Within Boltzmann equation in r2SCAN, Ca₃Ga₂P₄ (#15) is found to have a relative coherence contribution to the lattice thermal conductivity at room temperature (BTE, r2SCAN) of 13.49 %, an anisotropy factor κ_lat(max)/κ_lat(min) at room temperature from the BTE with the r2SCAN meta-GGA of 1.31, a minimum over directions of the lattice thermal conductivity κ_l at room temperature from r2SCAN Boltzmann transport of 1.78 W m⁻¹ K⁻¹, an average phonon broadening relative to mode frequency at room temperature from the BTE with the r2SCAN functional of 2.82 % and an avg. lattice thermal conductivity (LTC) at room temperature with the r2SCAN meta-GGA of 2.12 W m⁻¹ K⁻¹. The (11-20) surface of InPF6 (R-3) was studied in r2SCAN+rVV10, where its surface energy per unit area equals 0.18 J/m^2. Zr₅CoIn₃ (#193) was studied in DFT-r2SCAN (remark: the magnetic order is undecided), where its total magnetic moment per atom equals 0.12 μ_B/atom. In experiments on Sb2Te3 (R-3m), the thermal conductivity is 2.4 W/(m K) (300 K, less the electrons' part). antimony(III) telluride (#166) was studied in Boltzmann equation in r2SCAN+rVV10, where its relative coherence contribution to the lattice thermal conductivity at room temperature (BTE, r2SCAN) equals 9.67 %, its anisotropy factor κ_lat(max)/κ_lat(min) at room temperature from the BTE with the r2SCAN meta-GGA equals 2.84, its lowest directional κ_L at room temperature (r2SCAN+vdW) equals 0.722 W m⁻¹ K⁻¹, its r2SCAN+vdW average phonon linewidth-to-frequency ratio at room temperature equals 3.2 % and its average κ_L at room temperature (BTE, r2SCAN) equals 1.61 W m⁻¹ K⁻¹. Within DFT-r2SCAN, the (210) surface of Sc3TlC (Pm-3m) is found to have a surface energy per unit area of 1.96 J/m^2. Within DFT-r2SCAN, a (1 1 -1)-oriented Sc₈RuAg₂ surface (#12) is found to have a surface energy per unit area of 1.18 J/m^2. LuNiSi₂ (#63) was studied in the Boltzmann equation for a metal (on r2SCAN's electron-phonon coupling, with PBEsol's spin-orbit correction), where its electron mean free path at room temperature equals 8.5 nm, its intrinsic (phonon-limited) resistivity ρ at room temperature equals 18.08 micro-ohm cm, its r2SCAN square-wire resistivity ρ (w = 8 nm, T = 300 K, any SOC correction included) equals 28.1 micro-ohm cm, its r2SCAN Drude scattering time τ of electrons at room temperature, including any SOC correction equals 11.3 fs, its ρ_max/ρ_min over directions (r2SCAN, SOC-corrected where applicable) equals 2.07 and its minimum over directions of the phonon-limited resistivity ρ at room temperature (r2SCAN, with SOC correction if any) equals 14.66 micro-ohm cm. Hf₆C (#148) was studied in DFT-r2SCAN, where its calculated bandgap energy equals 0.00 eV. CuBeGaSe₃ (#122) was studied in DFT-r2SCAN, where its atomic volume equals 20.2 A^3/atom. Within r2SCAN+rVV10, Pb₂Ti₃O₈ (#12) is found to have a static relative permittivity of 52.4. The (10-1) surface of In3SbS6 (P21/m) was studied in r2SCAN+rVV10, where its ionization potential equals 4.91 eV. Mg2Te3O8 (C2/c) was studied in r2SCAN, without spin-orbit coupling, over all directions, where its electron effective mass equals 2.17 mₑ. The (11-22) surface of YbHg2 (P6/mmm) was studied in DFT-r2SCAN, where its surface energy per unit area equals 0.75 J/m^2. YMn4Ga4Al4 (I4/mmm) was studied in DFT-r2SCAN (remark: the magnetic order is undecided), where its total magnetic moment per atom equals 0.00 μ_B/atom. CaY2Te4 (C2/m) was studied in DFT-HSE06, where its calculated bandgap energy equals 1.65 eV. a (1 0 0)-oriented BaCu₂Sn₂ surface (#12) was studied in r2SCAN+rVV10, where its vacuum work function equals 1.70 eV. Within the Bethe-Salpeter equation (on r2SCAN's bands), thorium nitride fluoride (#166) is found to have a lowest singlet exciton binding energy from the Bethe–Salpeter equation of 0.519 eV and an E(first non-dark singlet) − E(S_1) of 519 meV. Within HSE06+D3, Al2SiTe (I-42d) is found to have a ΔH_f of -0.13 eV per atom. a (0001)-oriented PtAu₂Sn₄ surface (#166) was studied in r2SCAN+rVV10, where its surface energy per unit area equals 0.83 J/m^2. Within DFT-r2SCAN, a (1 1 3)-oriented MgNi₂Sn₂ surface (#59) (spin polarization neglected) is found to have a vacuum work function of 4.32 eV. Within DFT-r2SCAN, K₂CuSb (#63) is found to have a shear modulus of elasticity of 9 GPa and a Young's modulus of 23 GPa. CuCdGaS₃ (#9) (donors: 5, acceptors: 5, bias: 0.3) was studied in HSE06 with spin-orbit coupling, on the junction's k-mesh, where its calculated band gap of the junction material with spin-orbit coupling equals 1.75 eV. Within r2SCAN+rVV10 with the gap of HSE06, with independent particles, anti-Ruddlesden–Popper Ca₄Bi₂O is found to have a film extinction coefficient at 193 nm of 1.90 and a film refractive index at 193 nm of 1.27. Within DFT-r2SCAN, Cu₃In₂GaSe₆ (#5) is found to have a κ_lat along the a axis at room temperature from the phonon Boltzmann equation in r2SCAN of 5.40 W m⁻¹ K⁻¹, a lattice thermal conductivity along the b axis at room temperature (BTE, r2SCAN) of 5.76 W m⁻¹ K⁻¹, a lattice thermal conductivity along the c axis at room temperature (BTE, r2SCAN) of 5.63 W m⁻¹ K⁻¹, a MFP below which phonons contribute 50% of κ_lat at room temperature (r²SCAN, BTE) of 221.2 nm, a κ_L (avg., isotopically pure, 300 K, r2SCAN-BTE) of 5.62 W m⁻¹ K⁻¹ and a relative weight of four-phonon processes in the scattering of heat-conducting phonons at room temperature (r2SCAN Boltzmann transport) of 16.0 %. Within TASK, ordered Sr₁.₅Ca₀.₅NCl (#8) is found to have a calculated bandgap energy of 3.14 eV. β1-Cu3Al (Fm-3m) was studied in DFT-r2SCAN, where its r2SCAN square-wire resistivity ρ (w = 8 nm, T = 300 K, any SOC correction included) equals 11.8 micro-ohm cm, its r2SCAN Drude scattering time τ of electrons at room temperature, including any SOC correction equals 12.9 fs, its Ziman resistivity ρ_e-ph at T = 77 K (r²SCAN plus SOC correction, if any) equals 0.81 micro-ohm cm, its Drude plasma frequency from r2SCAN, SOC-corrected where applicable equals 9.26 eV, its temperature coefficient of the phonon-limited resistivity at room temperature equals 0.357 % per K and its ρ_max/ρ_min over directions (r2SCAN, SOC-corrected where applicable) equals 1.00. In₄SnTe₇ (#7) was studied in r2SCAN+rVV10, where its ΔH_f equals -0.37 eV per atom. Within DFT-r2SCAN, a (1 0 1)-oriented ScRuB₂ surface (#62) is found to have a surface energy per unit area of 2.22 J/m^2. Within r2SCAN+U, ZnCrP₂O₇ (#2) is found to have a ΔH_f of -2.31 eV per atom. SnGe2Si (I-42d) was studied in perturbation theory (r2SCAN), where its high-frequency dielectric constant used as input to AMSET equals 16.2. Within DFT-r2SCAN, a (1 0 2)-oriented NaGeBO₄ surface (#82) (remark: may be polar) is found to have a surface energy per unit area of 1.38 J/m^2. dinickel nitride (#123) was studied in r2SCAN+rVV10, where its spectral width of the hyperbolic region equals 0.00 eV, its chroma equals 12, its L* equals 78, its a* equals -9, its b* color value (+ yellow, − blue) equals 7 and its minimum plasma energy over polarizations equals 4.47 eV.